1. BiScSe (P4/nmm): PET-MAD-S 1.6 (machine-learned potential) volume 24.9 Å³/atom
2. CuO6RuSr2 (I4/m): r2SCAN (remark: doubtful: it relaxed to a cell whose proportions differ from the given one's by over 8%) volume 11.9 Å³/atom
3. ordered In0.5Ga0.5SeTe (P1): PBEsol volume 28.2 Å³/atom
4. AgScSrTe3 (Cmcm): r2SCAN volume 29.5 Å³/atom
5. B2Ga2InN5 (P1): PBEsol (remark: doubtful: it relaxed to a cell whose proportions differ from the given one's by over 8%) volume 9.4 Å³/atom
6. Cd4PbS8Sn3 (Pmm2): r2SCAN volume 22.8 Å³/atom
7. CaMg2PBi (P3m1): r2SCAN volume 25.6 Å³/atom
8. L21 AlCo2Ta: SevenNet-l3i5 (machine-learned potential) volume 13.2 Å³/atom
9. ordered Zr0.5Ti0.5O2 (I-4m2): r2SCAN volume 12.9 Å³/atom
10. BaCaGe (Pnma): PET-MAD-S 1.6 (machine-learned potential) volume 33.2 Å³/atom
11. ordered SrIn1.5Ga0.5O4 (R-3m): r2SCANh volume 14.3 Å³/atom
12. Ge3PdSc3 (C2/m): r2SCAN volume 18.4 Å³/atom
13. AuCuPdSn4 (P2/m): HSE06 volume 21.8 Å³/atom
14. CoNi (Pnma): EAM (force field) volume 11.0 Å³/atom
15. Au6Cu3In4Pd3 (Fmmm): PET-OMAD-S (machine-learned potential) volume 16.2 Å³/atom
16. AgGaS2 (Pmn2_1): SevenNet-0 (machine-learned potential) volume 22.7 Å³/atom; vs measured: AgGaS2 (I-42d): volume 21.15 Å³/atom (diffraction)
17. LiRaAgAs2 (I-4m2): r2SCAN volume 23.7 Å³/atom
18. Mo3PtS2Se2Te4 (Cm): PET-MAD-S 1.6 (machine-learned potential) volume 22.8 Å³/atom
19. MgIrGe (P4/nmm): MACE-MPA-0 (machine-learned potential) volume 17.2 Å³/atom
20. AgBiCs2 (Cmcm): PBEsol+D3 volume 39.7 Å³/atom
21. tetragonal CeC2 (I4/mmm): PBEsol volume 14.3 Å³/atom; vs measured: volume 16.21 Å³/atom (diffraction)
22. Hg5SeTe4 (Cm): Stillinger-Weber (force field) volume 32.5 Å³/atom
23. BrCl6Cs2Cu (I4/mmm): r2SCAN volume 30.6 Å³/atom
24. GaPd2Sc2 (Immm): SevenNet-0 (machine-learned potential) volume 18.5 Å³/atom